{"formula": "wurtzite AlSb", "case": "+1.6% biaxial strain in the (0001) plane", "xc": "HSE06@PBE", "computed smallest direct gap [eV]": 1.308, "experiment": "unstrained AlSb (zincblende, F-43m): smallest direct gap = 2.22 eV"}
{"formula": "CrTiN2", "sg": "P4/mmm", "case": "-2% uniaxial strain along [001]", "xc": "DFT-PBE", "mean transverse strain [%]": 0.306}
{"formula": "NiO", "sg": "R-3m", "xc": "WC", "computed band gap [eV]": 0.81, "experiment": "band gap = 4.0 eV (powder, O K-edge x-ray emission and absorption)"}
{"formula": "MgLaScO₄", "sg": "I4mm, tetragonal", "case": "on the lattice of MgLaLuO4", "xc": "DFT-PBE", "remark": "doubtful", "hole mass (harmonic mean over directions) [m_e]": 2.268}
{"formula": "TaC", "sg": "P6̄m2, hexagonal", "case": "on the lattice of WC", "xc": "DFT-PBE", "density of states at the Fermi level [states/eV per atom]": 0.690, "mean Fermi velocity [10⁵ m/s]": 4.352}
{"formula": "Mn₃Sn", "sg": "P6₃/mmc, hexagonal", "case": "+0.8% biaxial strain in the (0001) plane", "xc": "PET-OMat-S (machine-learned potential)", "volume [Å³ per atom]": 13.3}
{"formula": "Zn₄HfSnO₈", "sg": "P2/m, monoclinic", "xc": "DFT-PBEsol", "energy of formation [eV per atom]": -1.96}
{"formula": "Pt₃IrGe₂Si₂", "sg": "Pm, monoclinic", "xc": "DFT-PBE", "computed band gap [eV]": 0.00}
{"formula": "rock-salt PbSe", "xc": "SevenNet-0 (machine-learned potential)", "longitudinal speed of sound in a polycrystal [km/s]": 2.896, "transverse speed of sound in a polycrystal [km/s]": 1.537, "elastic Debye temperature [K]": 164.3, "experiment": "longitudinal speed of sound = 3220 m/s (NaCl type), transverse speed of sound = 1.76 km/s (NaCl type), Debye temperature = 144 K"}
{"formula": "Y₂GaIn₂As", "sg": "Amm2, orthorhombic", "case": "at 0.5 GPa", "xc": "DFT-PBE", "lattice constant a [Å]": 6.007, "lattice constant b [Å]": 4.454, "lattice constant c [Å]": 10.44, "density [g/cm³]": 6.564, "mean distance to the nearest neighbour [Å]": 2.961, "shortest distance from As to its first shell of neighbours [Å]": 2.965}
{"formula": "rock-salt HfC", "sg": "Fm3̄m, cubic", "xc": "vdW-DF-cx", "remark": "without LO-TO splitting", "top optical phonon [cm⁻¹]": 449}
{"formula": "Ca₃LaVO₆", "sg": "C2/c, monoclinic", "xc": "DFT-r2SCAN", "computed gap between filled and empty bands at the mesh's k-points, which can be wider than the band gap (0 if under 0.1 eV) [eV]": 0.00}
{"formula": "FeTaO₄", "sg": "P2₁/c, monoclinic", "xc": "PET-OMat-S (machine-learned potential)", "remark": "not the ground state", "volume [Å³ per atom]": 11.5}
{"formula": "fcc Ca", "sg": "Fm-3m", "case": "-2% uniaxial strain along [001]", "xc": "RPBE", "volume [Å³ per atom]": 44.3, "experiment": "unstrained Ca (Fm-3m): volume = 43.34 Å³/atom (diffraction)"}
{"formula": "CdSb", "sg": "Pbca, orthorhombic", "case": "-2% biaxial strain in the (010) plane", "xc": "PET-OMAD-S (machine-learned potential)", "volume [Å³ per atom]": 27.6, "experiment": "unstrained CdSb (Pbca): volume = 28.46 Å³/atom (diffraction)"}
{"formula": "Sn₄S₇Se", "sg": "Cm, monoclinic", "case": "+2% uniaxial strain along [001], other dimensions held", "xc": "PBE+D3(BJ)", "energy relative to the unstrained cell [meV/atom]": 3.265, "uniaxial stress, positive in tension [GPa]": 2.309}